We ran PBEsol+SOC on cubic LuCu4In in F-43m and found that its near-Fermi-level density of states (DOS, window half-width ≈ 0.2 eV) is 0.113 states/eV per atom. When orthorhombic TaPd5 in Cmmm (biaxially strained by +1.6% in the (010) plane) is calculated with r2SCAN+D3(BJ)+SOC, the near-Fermi-level density of states (DOS, window half-width ≈ 0.2 eV) is 0.488 states/eV per atom, the E(ε) − E(0) is 5.869 meV atom⁻¹ and the average in-plane stress (tensile positive) is 3.856 GPa. When trigonal HfZrTiN3 in P3m1 is calculated with r2SCAN, the near-Fermi-level density of states (DOS, window half-width ≈ 0.2 eV) is 0.346 states/eV per atom, the ħω_p (directional average) is 6.890 eV, the intraband plasma energy for polarisation parallel to the basal plane is 6.920 eV, the ω_p ∥ c is 6.829 eV, the ρ_0λ averaged over transport directions is 8.222 10⁻¹⁶ Ω m² and the ab-plane ρ × λ is 7.803 10⁻¹⁶ Ω m². We ran LDA on tetragonal In2AsN in P4/mmm and found that its near-Fermi-level density of states (DOS, window half-width ≈ 0.2 eV) is 0.442 states/eV per atom and its ⟨v_F⟩ is 5.573 10⁵ m/s. When monoclinic Ga2Al in C2/m is calculated with HISS+SOC, the near-Fermi-level density of states (DOS, window half-width ≈ 0.2 eV) is 0.274 states/eV per atom and the ⟨v_F⟩ is 14.86 10⁵ m/s. When orthorhombic Mo6B3C in Amm2 (biaxially strained by -1.5% in the (001) plane) is calculated with OFR2, the near-Fermi-level density of states (DOS, window half-width ≈ 0.2 eV) is 0.523 states/eV per atom, the E(ε) − E(0) is 6.766 meV atom⁻¹ and the average in-plane stress (tensile positive) is -6.390 GPa. We ran BEEF-vdW on tetragonal Nb2IrPt5 in I4/mmm (-1% uniaxial strain parallel to [100]) and found that its near-Fermi-level density of states (DOS, window half-width ≈ 0.2 eV) is 1.015 states/eV per atom, its E(ε) − E(0) is 1.541 meV atom⁻¹ and its uniaxial stress σ (positive in tension) is -3.128 GPa. We ran HISS on rhombohedral LaPt4Al3 in R-3m and found that its near-Fermi-level density of states (DOS, window half-width ≈ 0.2 eV) is 0.231 states/eV per atom. When rhombohedral Si3C in R3m (at a pressure of 10 GPa) is calculated with LDA, the near-Fermi-level density of states (DOS, window half-width ≈ 0.2 eV) is 0.231 states/eV per atom and the ⟨v_F⟩ is 9.174 10⁵ m/s. When Bi2S2Te in I4/mmm is calculated with HSE06, the near-Fermi-level density of states (DOS, window half-width ≈ 0.2 eV) is 0.254 states/eV per atom. We ran TPSS on orthorhombic PtCu in Cmcm and found that its near-Fermi-level density of states (DOS, window half-width ≈ 0.2 eV) is 0.786 states/eV per atom and its ⟨v_F⟩ is 3.552 10⁵ m/s. We ran r2SCAN+SOC on tetragonal ZrWGeSi3 in P4mm and found that its near-Fermi-level density of states (DOS, window half-width ≈ 0.2 eV) is 0.256 states/eV per atom. When CaAuBi in P63mc (on the lattice of CaAuSb) is calculated with EV93, the near-Fermi-level density of states (DOS, window half-width ≈ 0.2 eV) is 0.124 states/eV per atom. When tetragonal CaPdAlSi2 in I-4m2 (biaxially strained by +1.2% in the (100) plane) is calculated with HSE06, the near-Fermi-level density of states (DOS, window half-width ≈ 0.2 eV) is 0.176 states/eV per atom, the E(ε) − E(0) is 3.591 meV atom⁻¹ and the average in-plane stress (tensile positive) is 2.598 GPa. We ran LDA+SOC on La3AlO in Pm-3m (+2.25% shear strain between [110] and [001]) and found that its near-Fermi-level density of states (DOS, window half-width ≈ 0.2 eV) is 0.660 states/eV per atom. We ran LDA on orthorhombic TaMoIr2 in Pmmm and found that its near-Fermi-level density of states (DOS, window half-width ≈ 0.2 eV) is 0.786 states/eV per atom and its ⟨v_F⟩ is 5.190 10⁵ m/s. When SnGe8C in R3m is calculated with LDA, the near-Fermi-level density of states (DOS, window half-width ≈ 0.2 eV) is 0.106 states/eV per atom. When trigonal Pt3Li2 in P-3m1 (cell parameters taken from Pt3Ag2) is calculated with r2SCAN+SOC, the near-Fermi-level density of states (DOS, window half-width ≈ 0.2 eV) is 0.390 states/eV per atom. When hexagonal ZnNi2Cu3 in P6/mmm is calculated with r2SCAN+rVV10, the near-Fermi-level density of states (DOS, window half-width ≈ 0.2 eV) is 0.465 states/eV per atom. We ran HSE06 on orthorhombic SrAgZn2Sn in Imm2 and found that its near-Fermi-level density of states (DOS, window half-width ≈ 0.2 eV) is 0.402 states/eV per atom. We ran HSE06 on AlTe in Fm-3m and found that its near-Fermi-level density of states (DOS, window half-width ≈ 0.2 eV) is 0.425 states/eV per atom and its ⟨v_F⟩ is 10.05 10⁵ m/s. We ran PBEsol on orthorhombic LaNi3Zn2 in Cmmm and found that its near-Fermi-level density of states (DOS, window half-width ≈ 0.2 eV) is 0.627 states/eV per atom, its G_Hill is 49.09 GPa, its Young's modulus E in the Hill approximation is 130.1 GPa, its ħω_p (directional average) is 4.169 eV, its ρ_0λ averaged over transport directions is 11.71 10⁻¹⁶ Ω m² and its isotropic Poisson ratio (VRH) is 0.325. When CaLaAuCu in P3m1 is calculated with PBEsol, the near-Fermi-level density of states (DOS, window half-width ≈ 0.2 eV) is 0.903 states/eV per atom, the ⟨v_F⟩ is 2.836 10⁵ m/s, the G_Hill is 21.91 GPa, the Young's modulus E in the Hill approximation is 58.35 GPa, the stiffness matrix element C11 is 81.39 GPa and the stiffness matrix element C12 is 44.70 GPa. When body-centered tetragonal indium (-2% uniaxial strain parallel to [001]) is calculated with PBEsol, the near-Fermi-level density of states (DOS, window half-width ≈ 0.2 eV) is 0.443 states/eV per atom, the ⟨v_F⟩ is 15.03 10⁵ m/s, the ħω_p (directional average) is 10.76 eV, the intraband plasma energy for polarisation parallel to the basal plane is 10.69 eV, the ω_p ∥ c is 10.89 eV and the ρ_0λ averaged over transport directions is 6.841 10⁻¹⁶ Ω m². Experimentally, unstrained In (I4/mmm) has a plasma energy of 10.9 eV (unrestricted Drude plus two-Lorentz fit).